Calculated properties

We ran r²SCAN on CeFe2GeC (Cmcm) and found that its largest atomic moment is 2.26 μB, its magnetisation is 0.00 T, its size of the spin polarisation at Fermi level is 0.00 % and its lead of parallel spins over the best other order is -130 meV per magnetic atom.

We ran r²SCAN on BaCuInF7 (C2/c) (remark: the magnetic order is undecided) and found that its largest atomic moment is 0.76 μB and its magnetisation is 0.08 T.

When Ti4GaSn (P-6m2) is calculated with r²SCAN, the largest atomic moment is 0.39 μB, the magnetisation is 0.10 T and the size of the spin polarisation at Fermi level is 37 %.

When hcp Sc is calculated with r2SCAN+rVV10, the largest atomic moment is 0.45 μB, the magnetisation is 0.32 T, the size of the spin polarisation at Fermi level is 16 % and the lead of parallel spins over the best other order is 13 meV per magnetic atom.

When Y2Zn3 (Cmcm) is calculated with r²SCAN (remark: the magnetic order is undecided), the largest atomic moment is 0.16 μB, the magnetisation is 0.05 T, the size of the spin polarisation at Fermi level is 21 % and the lead of parallel spins over the best other order is 3 meV per magnetic atom.

We ran r²SCAN on Fe3Pd8 (C2/m) and found that its largest atomic moment is 3.53 μB, its magnetisation is 0.90 T, its size of the spin polarisation at Fermi level is 50 % and its lead of parallel spins over the best other order is 39 meV per magnetic atom.

We ran r²SCAN on Fe3Ni8 (C2/m) and found that its largest atomic moment is 3.12 μB, its magnetisation is 1.41 T, its size of the spin polarisation at Fermi level is 66 % and its lead of parallel spins over the best other order is 39 meV per magnetic atom.

When Mn5Co6Ga (P-3m1) is calculated with r²SCAN, the largest atomic moment is 3.14 μB, the magnetisation is 0.00 T, the size of the spin polarisation at Fermi level is 0.00 % and the lead of parallel spins over the best other order is -4 meV per magnetic atom.

When NaCu4O(PO4)2Cl (P21/c) is calculated with r2SCAN+U, the largest atomic moment is 0.73 μB, the magnetisation is 0.00 T and the lead of parallel spins over the best other order is -6 meV per magnetic atom.

When cuspidine-type Gd4Ga2O9 is calculated with HSE06 (remark: the magnetic order is undecided), the largest atomic moment is 6.87 μB, the magnetisation is 0.00 T and the lead of parallel spins over the best other order is -2 meV per magnetic atom.

When Mg3FeAl3Ge2 (P-62m) is calculated with r²SCAN, the largest atomic moment is 1.06 μB, the magnetisation is 0.00 T, the size of the spin polarisation at Fermi level is 0.00 % and the lead of parallel spins over the best other order is -19 meV per magnetic atom.

We ran r²SCAN on Bi2CoFeO6 (R3) and found that its largest atomic moment is 3.74 μB, its magnetisation is 0.00 T and its lead of parallel spins over the best other order is -18 meV per magnetic atom.

We ran r²SCAN on In2IrO6 (P42/mnm) and found that its largest atomic moment is 0.38 μB, its magnetisation is 0.00 T and its lead of parallel spins over the best other order is -18 meV per magnetic atom.

When Ti2VIn (Cmcm) is calculated with r²SCAN (remark: the magnetic order is undecided), the largest atomic moment is 1.91 μB, the magnetisation is 0.00 T, the size of the spin polarisation at Fermi level is 0.00 % and the lead of parallel spins over the best other order is -3 meV per magnetic atom.

We ran r²SCAN on RbO3 (P21/c) and found that its largest atomic moment is 0.29 μB, its magnetisation is 0.00 T and its lead of parallel spins over the best other order is -1 meV per magnetic atom.

When CaRuO4 (Pbcn) is calculated with r²SCAN, the largest atomic moment is 0.84 μB, the magnetisation is 0.00 T and the lead of parallel spins over the best other order is -18 meV per magnetic atom.

We ran r²SCAN on GdPdBi (F-43m) and found that its largest atomic moment is 7.07 μB, its magnetisation is 0.00 T and its lead of parallel spins over the best other order is -9 meV per magnetic atom.

When Fe3Co (P4/mmm) is calculated with r²SCAN, the largest atomic moment is 2.87 μB, the magnetisation is 2.49 T, the size of the spin polarisation at Fermi level is 17 % and the lead of parallel spins over the best other order is 220 meV per magnetic atom. When Fe3Co (phase not stated) is measured, the saturation magnetisation is 2.504 T (298 K).

When B2 FeCo (Pm-3m) is calculated with OFR2, the largest atomic moment is 2.88 μB, the magnetisation is 2.41 T, the size of the spin polarisation at Fermi level is 54 % and the lead of parallel spins over the best other order is 240 meV per magnetic atom. As measured, FeCo (Pm-3m) has an ordered moment of 3 μB (CuZn type, for Fe, ordered state) and a saturation magnetisation of 2.433 T (wairauite).

We ran r2SCAN+U on double perovskite Ba2MnWO6 (Fm-3m) and found that its largest atomic moment is 4.24 μB, its magnetisation is 0.00 T and its lead of parallel spins over the best other order is -8 meV per magnetic atom. In experiments on it, the ordered moment is 4.5 μB (cubic double perovskite, for Mn, 2 K, neutron powder diffraction).

When ZrTi2Bi (Cmcm) is calculated with r²SCAN, the largest atomic moment is 0.70 μB, the magnetisation is 0.00 T, the size of the spin polarisation at Fermi level is 0.00 % and the lead of parallel spins over the best other order is -25 meV per magnetic atom.

When NaGdTi2O6 (Pmn21) is calculated with r²SCAN (remark: the magnetic order is undecided), the largest atomic moment is 6.87 μB, the magnetisation is 0.73 T and the lead of parallel spins over the best other order is 0.0 meV per magnetic atom.

We ran r2SCAN+U on LiNi4O8 (C2/m) (remark: the magnetic order is undecided) and found that its largest atomic moment is 0.96 μB, its magnetisation is 0.09 T and its lead of parallel spins over the best other order is 1 meV per magnetic atom.

We ran r²SCAN on Tb2CoOs3 (R-3m) (remark: 4f moments left out) and found that its largest atomic moment is 1.50 μB, its magnetisation is 0.13 T, its size of the spin polarisation at Fermi level is 28 % and its lead of parallel spins over the best other order is 16 meV per magnetic atom.